Calculated properties

crystal & symmetry & case & functional & remark & result & measured \\
\hline
gas-phase reaction WCl3(NH2)3 → WCl3(NH2)2 + NH2 & - & - & a collision-limit estimate on ωB97M(2)//PBE0-D3(BJ) & not checked against measurements & upper-limit estimate of log10(k_∞ / s⁻¹) at T = 200 °C -5.5; upper-limit estimate of log10(k_∞ / s⁻¹) at T = 300 °C -1.3; upper-limit estimate of log10(k_∞ / s⁻¹) at T = 400 °C 1.7 & - \\
H2O* on Si-terminated t-WSi2(112) & - & - & optB88-vdW//rev-vdW-DF2 & the same calculation in rev-vdW-DF2 missed its lab check & adsorption energy, with more negative values meaning stronger binding -0.42 eV & - \\
diamond cubic Si & Fd-3m & Cr on Si's site, charge -1, spin 3/2, about C3v symmetry, nucleus: Si with 4 Si at 2.36 Å, 5.95 Å from the atom with the most spin, mean of 6 alike & HSE06 & the isotropic part lacks core polarization & Si-29 contact hyperfine constant 4.02 MHz; anisotropic ²⁹Si hyperfine constant b (A∥ = a + 2b) 0.58 MHz & - \\
gaseous In(SiMe3)Cl2 & - & name: dichloro(trimethylsilyl)indium & ωB97X-D3(BJ) & - & E_ZPE 3.115 eV & - \\
elementary step SiClCH3* + * → SiCH3* + Cl* on CoSi2(111) with Si termination & - & - & optB88-vdW//rev-vdW-DF2 & not checked against measurements & reaction energy for separately adsorbed reactants and products 0.20 eV & - \\
amorphous 1:3:6 indium-gallium-zinc oxide & - & Ga atom (bonded to 4 O; 3.37 Å from the defect) at interstitial H (charge -1; as a hydroxyl; nearest metals Ga at 2.3 Å, Zn at 2.4 Å, Zn at 2.5 Å, Zn at 2.6 Å and Zn at 2.6 Å) & r²SCAN & not checked against measurements; a learned potential made the glass; metals trap two of the electrons, and in HSE06 such forms are almost never as stable as charge +1; includes a lasting rearrangement of the glass; without the cell's charged background, about 0.2 eV higher per unit of positive charge; with the core hole its sign may differ & initial-state Ga 1s core-level binding energy shift relative to the Ga average in the defect-free film -0.02 eV; initial-state Ga 1s core-level binding energy shift relative to the same atom in the defect-free structure -0.34 eV & - \\
gallium and tantalum co-doped o-Hf0.5Zr0.5O2 (Pbcn), dopant contents 12.5% Ga and 12.5% Ta of cation sites & - & fully relaxed, single Hf12Zr12Ga4Ta4O64 SQS & r²SCAN & not checked against measurements & energy difference from the polar Pca2_1 phase, E − E(Pca2_1) -12.9 meV per formula unit & - \\
Si44O66 model of amorphous SiOₓ with x = 1.5 & - & reaction Si-Si + HF → Si-F + H-Si of one molecule with one Si-Si bond, at one 2.33 Å bond picked for a low transition state, with the attacked Si bonded to 2 O and 2 Si, and the leaving Si to 2 O and 2 Si at angles of 101°, 111° and 122° to the bond, before the molecule comes & r²SCAN+rVV10 & the glass is a bond-switching model & Bader charge on Si at the site of attack 1.68 e; Bader charge of the leaving silicon 1.66 e & - \\
beta-Si3N4 & P6_3/m & platinum-for-silicon substitution (Pt_Si), charge -3, spin 1/2, about C1 symmetry, nucleus: N with 2 Si at 1.64 to 1.67 Å and 1 Pt at 2.00 Å, 2.0 Å from the atom with the most spin & HSE06 & - & principal component of A(¹⁴N) with the smallest absolute value 0.82 MHz; intermediate-magnitude principal value of the ¹⁴N hyperfine tensor 1.33 MHz; principal ¹⁴N hyperfine coupling constant of largest magnitude 6.19 MHz; core polarisation term of the ¹⁴N isotropic HFCC -1.08 MHz & - \\
Si2N2O & Cmc2_1 & aluminum–vacancy defect pair (Al_Si–V_O), charge 0, spin 1/2, about C1 symmetry, nucleus: Si with 3 N at 1.71 Å, with the most spin & HSE06 & this charge is never the stable one; the isotropic part lacks core polarization & ²⁹Si HFC A_xx (principal value of smallest magnitude) -318 MHz; ²⁹Si hyperfine parameter A_2 (principal values ordered by magnitude) -319 MHz; ²⁹Si A-tensor eigenvalue of greatest magnitude -430 MHz & - \\
half-Heusler CaAuBi & - & - & RPBE & without dispersion, so weakly bound layers or chains may lie too far apart & unit-cell edge length a 7.059 Å & a = 6.851 Å (diffraction) \\
amorphous SiO2 bearing 4.1 OH groups per square nanometer & - & surface O atom (bonded to Si, and to Si of the adsorbate; 0.4 Å below the adsorbate-free surface's top heavy atom) beside the adsorbed product of the step O-H* + SiHCl3 → O-SiHCl2* + HCl, θ = 0.69 nm⁻² & r²SCAN ΔSCF on r²SCAN+rVV10 geometries & its lab check passed, but had no case like this; one small patch, and a learned potential made the glass; the surface is metastable, as it has a lower form; the product may have lower forms & O 1s BE (vs. E_vac of the adsorbate-free surface, one-point calibration to experiment) 538.52 eV; O 1s BE shift from the substrate signal 0.31 eV; initial-state term of ΔE_B(O 1s) relative to the substrate line 0.25 eV; O 1s final-state shift vs. the substrate line 0.06 eV & - \\
amorphous Ta2O5 surface bearing 4.7 OH groups per nm² & - & reaction HfCp(NMe2)3 → Hf(C5H5)(NMe2)2* + NMe2* (HfCp(NMe2)3 = (cyclopentadienyl)tris(dimethylamido)hafnium), lateral cell area: 1.27 nm² & ωB97M-V//r²SCAN+rVV10 & r2SCAN+rVV10 missed its lab check on barriers; one patch of a glass that a learned potential made; the slab has a lower form & energy barrier with respect to the adsorbed state 0.37 eV; apparent barrier (transition state vs. separated reactants) -1.84 eV & - \\
benzaldehyde adsorbed on Si0.5Ge0.5(100)-(2×1), with one H on each dimer atom & - & coverage 0.82 per nm², reacted: C7H7O (with H from the surface, on Si) & r²SCAN+rVV10 & not checked against measurements; one random arrangement of the alloy; other products may be lower & energy of reactive adsorption from the gas phase, negative for exothermic adsorption -1.77 eV & - \\
monoclinic HfO2 & - & interstitial boron atom (B_i), charge +2, spin 1/2, about C1 symmetry, nucleus: Hf with 7 O at 2.01 to 2.32 Å, 4.5 Å from the atom with the most spin & PBEsol on HSE06 geometries & this charge is never the stable one; the isotropic part lacks core polarization & isotropic hyperfine coupling constant of ¹⁷⁷Hf 27.5 MHz; dipolar ¹⁷⁷Hf hyperfine coupling constant T (A∥ = a_iso + 2T) 1.16 MHz & - \\
amorphous 3:1:2 indium-gallium-zinc oxide & - & O atom (bonded to 3 In and 1 Ga at 2.11 to 2.32 Å), non-defective cell, melt-quench realization 4 & LAK on r²SCAN geometries & such values missed their lab check; a learned potential made the glass & electric quadrupole coupling constant C_Q of the O-17 nucleus 1.92 MHz & - \\
titanium aluminum nitride TiAlN2 & I4_1/amd & silicon diffusion via vacancies, alloy with ordered site occupancy, diffusing atom at a N lattice site, forming a pair with a missing N atom & PBEsol on r²SCAN geometries & the same calculation in r2SCAN missed its lab check; diffusion in real samples may be far faster & equilibrium-vacancy diffusion activation energy with the chemical potential set by N2 6.26 eV & - \\
CHCO* → CHC* + O* on Ru(0001) precovered with 11.8 O/nm² & - & simulation cell of 1.02 nm² in the surface plane & rev-vdW-DF2 & this method missed its lab check on clean surfaces' barriers; an adsorbed state may be short-lived & activation energy from the adsorbed reactant 2.47 eV & - \\
zinc-blende AlP & F-43m & N on P's site, neutral, 1e20 defects/cm³ & PBEsol (partly with r²SCAN force constants) + T-matrix and Boltzmann transport & the same calculation in r2SCAN missed its lab check & mean inverse phonon lifetime at 1 THz from the defect mass difference alone 0.016 ns⁻¹; mean inverse phonon lifetime at 1.5 THz from the defect mass difference alone 0.086 ns⁻¹; mean inverse phonon lifetime at 2 THz from the defect mass difference alone 0.30 ns⁻¹; mean inverse phonon lifetime at 3 THz from the defect mass difference alone 2.5 ns⁻¹; mean inverse phonon lifetime at 4 THz from the defect mass difference alone 11 ns⁻¹; mean inverse phonon lifetime at 6 THz from the defect mass difference alone 26 ns⁻¹ & - \\
Ti at the Ir(111)/Ti-terminated TiN(111) coincidence interface & - & 1.02 nm² of interface per solute atom, surface cell ratio 16:13, relative rotation 13.9°, residual TiN strain 0.8% / 0.8% & RPBE & the same calculation in r2SCAN missed its lab check; an idealized interface, with no sites tried inside the TiN; the conductor would break within itself first & effect of solute on work of separation, per solute atom, Rice-Wang (positive = cohesion-enhancing, negative = embrittling), Ir-side fracture surface carrying the solute -0.43 eV & - \\
cyclo[C(CH2CH3)CH2CH2CHCH] adsorbed on Ru/Si-terminated CsCl-type RuSi(110) & - & - & rev-vdW-DF2 & this method missed its lab check & formation energy referenced to gas-phase CH4 and H2 5.45 eV & - \\
gas-phase reaction AlMe3 + H2O → AlMe2(OH) + CH4 & - & - & PBE0-D3(BJ) & - & size of the imaginary frequency along the reaction coordinate at the transition state 1176 cm-1; breaking O-H bond length in the transition state 1.180 Å; breaking Al-C bond length in the transition state 2.134 Å; forming C-H bond length in the transition state 1.489 Å; forming Al-O bond length in the transition state 1.896 Å & - \\
HfO2 on gallium-terminated (001) GaAs & - & mean line of the regular Ga atoms inside the GaAs in a stack & HSE06 ΔSCF & one small model of the interface & offset of the GaAs-VBM-referenced Ga 2p binding energy from the vacuum-referenced value for GaCl3 vapor -9.62 eV & - \\
gaseous RhCl(CO)3⁺ & - & doublet, cation of: tricarbonylchlororhodium & ωB97X-D3(BJ) & - & Hirshfeld charge of the rhodium atom 0.55 e; Hirshfeld charge of the chlorine atom -0.17 e; lowest CO ligand charge (Hirshfeld) 0.18 e; maximum Hirshfeld partial charge among the CO ligands 0.22 e; Hirshfeld spin density on Rh 0.97; Hirshfeld spin density on Cl 0.00 & - \\